We ran r²SCAN on B2 CoAl (on the lattice of CoFe) and found that its density of states within about 0.2 eV of the Fermi level is 0.389 states/eV per atom, its mean Fermi velocity is 3.410 10⁵ m/s, its spin polarisation near the Fermi level is 59.69 % and its largest spin moment on one atom is 0.170 μB.

We ran PW91 on HfSn₃Se₈ in Pm-3m (at 4 GPa) and found that its density of states within about 0.4 eV of the Fermi level is 0.693 states/eV per atom.

We ran PBEsol on L12-ordered NiPt₃ (remark: not the ground state; doubtful) and found that its magnetic moment is 0.32 μB per atom.

We ran PBE on YAl₃O₆ in C2/m and found that its mean distance from the Y site to its 4 nearest neighbours is 2.231 Å.

We ran PBE on CaMn₂Ge₂ in I4/mmm and found that its density of states within about 0.2 eV of the Fermi level is 0.555 states/eV per atom, its spin polarisation near the Fermi level is -32.41 % and its largest spin moment on one atom is 2.277 μB. As measured, it has an ordered moment of 2.7 μB (for Mn, 2 K, neutron diffraction).

We ran MACE-MPA-0 (machine-learned potential) on TiTaGe₂Si₂ in F222 (-0.8% biaxial strain in the (001) plane) and found that its volume is 15.1 Å³ per atom.

We ran PW91 on ordered YTa₀.₅Nb₀.₅O₄ in C2 (+1.5% uniaxial strain along [010]) and found that its energy relative to the unstrained cell is 1.536 meV/atom and its uniaxial stress, positive in tension is 2.534 GPa.

When GeSb₂SeTe₃ in R3m (-2.25% uniaxial strain along [11-20]) is calculated with rev-vdW-DF2, the lattice constant a is 4.220 Å, the lattice constant c is 40.80 Å, the density is 6.252 g/cm³, the mean distance to the nearest neighbour is 2.920 Å, the shortest distance from Se to its first shell of neighbours is 2.849 Å and the longest distance from Se to its first shell of neighbours is 3.128 Å.

We ran revTPSS on Ta₃VC₂ in P6₃/mmc (remark: doubtful: it includes the strain energy of another functional's geometry) and found that its formation energy is -0.43 eV per atom.

When Tl₃Br₂I in P-6m2 is calculated with PBEsol, the volume is 36.6 Å³ per atom.

We ran PBEsol on MnAgGe in I4/mmm and found that its density is 8.305 g/cm³, its mean distance to the nearest neighbour is 2.490 Å, its lattice constant a is 3.726 Å, its lattice constant c is 13.56 Å and its mean distance from the Mn site to its 5 nearest neighbours is 2.602 Å.

When Rh₆B₂Sn₅ in P-62m (+1.6% uniaxial strain along [11-20], other dimensions held) is calculated with PBEsol, the density of states within about 0.4 eV of the Fermi level is 0.312 states/eV per atom, the energy relative to the unstrained cell is 3.079 meV/atom and the uniaxial stress, positive in tension is 4.006 GPa.

When W8Cr2Re5 in P42/mnm is calculated with PBE, the magnetic moment is 0.17 μB per atom.

When SiO2 in P6222 (-2.25% uniaxial strain along [0001]) is calculated with non-SCC DFTB (tight binding), the volume is 13.0 Å³ per atom. Experiment gives unstrained SiO2 (P6222) a volume of 13.23 Å³/atom (diffraction).

We ran r²SCAN on ordered Ge₀.₅Si₀.₅O₂ in Cmmm (on the lattice of SnSiO4) and found that its electron effective mass is 0.25 electron masses.

We ran PBE on ordered Sc₀.₇₅Ga₀.₂₅N in P4/mmm and found that its lowest optical phonon at the zone centre (negative if imaginary) is -60.28 cm⁻¹.

When EuCdSTe in R3m is calculated with PBE, the formation energy is -1.10 eV per atom.

We ran SCAN on antiperovskite Sc₃AlC in Pm-3m and found that its volume is 18.3 Å³ per atom.

We ran PBEsol on ordered GeZr₀.₅Ti₀.₅O₃ in I4mm (remark: without LO-TO splitting) and found that its highest zone-center phonon is 842 cm⁻¹.

When L12 Ni₃Ge (on the lattice of Ni3Mn) is calculated with MS2, the magnetic moment is 0.06 μB per atom.

We ran PBEsol on Ga5Al2PAs6 in R3m and found that its hole mass (harmonic mean over directions) is 0.126 m_e.

We ran SevenNet-0 (machine-learned potential) on CuFeNi6 in Cmmm and found that its bulk modulus is 180 GPa.

We ran vdW-DF-cx on ZnGeSi₂N₄ in I-4 (-3% uniaxial strain along [001]) (remark: doubtful) and found that its density of states within about 0.2 eV of the Fermi level is 0.065 states/eV per atom.

When WMoO6 in Amm2 (+2.4% shear strain between [100] and [010]) is calculated with PBEsol, the energy relative to the unstrained cell is 1.549 meV/atom and the shear stress is 1.481 GPa.